compound  symmetry  case  theory  remark  result  experiment
A15 Nb$_{3}$Au  -  ε$_{biax}$ = +1% in the (110) plane, all other strains zero  PET-MAD-S 1.6 (machine-learned potential)  without LO-TO splitting  highest zone-center phonon frequency 263 cm-1  -
tetragonal Sc$_{2}$RuPt  P4/mmm  +3% (100) biaxial strain  PET-OMAD-S (machine-learned potential)  -  energy relative to the unstrained cell 21.40 meV/atom; mean in-plane stress, positive in tension 6.666 GPa  -
monoclinic Al$_{3}$InPAs$_{3}$  Cm  -  DFT (PBEsol)  -  density of states within about 0.4 eV of the Fermi level 0.394 states/eV per atom; highest zone-centre vibration of the computed cell 279.6 cm⁻¹; energy of mixing from In4PAs3 and Al4PAs3 in the C2/m structure 16.67 meV/atom  -
B2NP  Pmn21  -0.75% uniaxial strain along [010]  GLLB-SC  -  calculated band gap 0.84 eV  -
trigonal NbMo$_{3}$Se$_{7}$Te  P3m1  at 4.5 GPa  SCAN+rVV10  -  volume 19.8 Å³/atom  -
trigonal ScPd$_{2}$Mg$_{2}$  P$\bar{3}$m1  -  PET-OMAD-S (machine-learned potential)  -  bulk modulus 80 GPa  -
tetragonal InGaAlBAs$_{4}$  I$\bar{4}$  -  r2SCAN meta-GGA  -  calculated band gap 1.32 eV  -
rhombohedral BaRh$_{2}$As  R$\bar{3}$m  -  DFT (PBEsol)  doubtful  resistivity times mean free path, ρλ (along c) 39.12 10⁻¹⁶ Ω m²  -
tetragonal MgHg$_{4}$STe$_{4}$  I$\bar{4}$m2  +0.75% (001) biaxial strain  r2SCAN meta-GGA  without LO-TO splitting  highest zone-center phonon frequency 266 cm-1  -
orthorhombic CaAg$_{4}$P$_{2}$  Cmmm  -  DFT-LDA  -  density of states within about 0.2 eV of the Fermi level 0.265 states/eV per atom  -
tetragonal Na$_{2}$Mg$_{2}$SbAs  P4mm  1/1 superlattice  r2SCAN meta-GGA  -  formation energy -0.71 eV/atom  -
rhombohedral CsClF$_{6}$  R$\bar{3}$m  -  revTPSS  -  calculated smallest direct gap 3.369 eV  -
AgCuF6  P312  +2.4% shear strain between [11-20] and [1-100]  HSE06 hybrid DFT  -  calculated band gap 2.25 eV  -
orthorhombic CaMgNb$_{2}$B$_{8}$  Immm  -  DFT-LDA  doubtful: it includes the strain energy of another functional's geometry  formation energy -0.55 eV/atom  -
monoclinic CaP  C2/m  -  r2SCAN meta-GGA  -  density 2.608 g/cm³; mean distance to the nearest neighbour 2.567 Å; lattice constant a 10.55 Å; lattice constant b 4.076 Å; lattice constant c 4.282 Å; β of the conventional cell 100.7 °  -
rhombohedral Cd$_{4}$ZnTe$_{5}$  R3m  -  DFT (PBEsol)  -  mean electron effective mass 0.06 m_e  -
wurtzite GaP  -  +0.5% (11$\bar{2}$0) biaxial strain  r2SCAN meta-GGA  -  volume 20.4 Å³/atom  unstrained GaP (F-43m): volume = 20.24 Å³/atom (diffraction)
monoclinic Mn$_{3}$ZnS$_{2}$Te$_{2}$  Pm  +2.4% [001]/[010] shear strain  MACE-MPA-0 (machine-learned potential)  -  highest zone-centre vibration of the computed cell 278.8 cm⁻¹  -
monoclinic Mg$_{3}$ZrTi$_{2}$N$_{6}$  C2/m  -  HSE06 hybrid DFT  -  volume 10.3 Å³/atom  -
Fe$_{2}$NiGa inverse Heusler alloy  -  -  PBEsol+DMFT  -  largest lasting moment of a d shell in the paramagnet 2.419 μB; largest instantaneous moment of a d shell 2.672 μB  -
orthorhombic Mg$_{2}$PAs$_{3}$  Cmc2$_{1}$  -  r2SCANh  -  calculated smallest direct gap 1.642 eV  -
tetragonal Fr$_{2}$NbOF$_{5}$  I4mm  -4.5% strain applied along the [100] axis  PET-MAD-S 1.6 (machine-learned potential)  -  volume 23.7 Å³/atom  -
orthorhombic MoP  Cmcm  -  r2SCAN meta-GGA  -  density 7.526 g/cm³; mean distance to the nearest neighbour 2.394 Å; lattice constant a 3.148 Å; lattice constant b 8.493 Å; lattice constant c 4.191 Å; mean distance from the Mo site to its 7 nearest neighbours 2.542 Å  MoP (hexagonal, P-6m2): density = 7.34 g/cm³ (298 K)
Sr2MgSb2  Cmc21  -2.4% uniaxial strain along [001], other dimensions held  PET-MAD-S 1.6 (machine-learned potential)  without LO-TO splitting  highest zone-center phonon frequency 258 cm-1  -
monoclinic Ag$_{2}$BrI$_{3}$  Pm  -  HSE06+D3(BJ)  doubtful: it relaxed to a cell whose proportions differ from the given one's by over 8%  calculated band gap 0.00 eV  -
D0a TiCu$_{3}$  -  -1% strain applied along the [010] axis  r2SCAN meta-GGA  -  longest distance from Ti to its first shell of neighbours 2.666 Å; mean transverse strain 0.354 %  -
tetragonal Ca$_{4}$AsBiO  I4mm  -  DFT (PBEsol)  -  volume 24.2 Å³/atom  -
trigonal LiCu$_{3}$SSe  P3m1  -  DFT (PBEsol)  -  volume 19.7 Å³/atom  -
cubic InB$_{3}$N$_{4}$  P$\bar{4}$3m  -  DFT (PBEsol)  doubtful  hole mass (harmonic mean over directions) 1.043 m_e  -
scheelite ZrGeO$_{4}$  -  ε$_{biax}$ = +1.6% in the (100) plane, all other strains zero  r2SCAN meta-GGA  -  energy relative to the unstrained cell 8.142 meV/atom; mean in-plane stress, positive in tension 7.466 GPa  -
GeBi2Se4  R-3m  -  optB86b-vdW  -  formation energy -0.35 eV/atom  -
monoclinic Rb$_{2}$TlInO$_{4}$  P2/m  +2% (010) biaxial strain  r2SCAN+D3(BJ)-ATM  -  energy relative to the unstrained cell 6.251 meV/atom; mean in-plane stress, positive in tension 3.049 GPa  -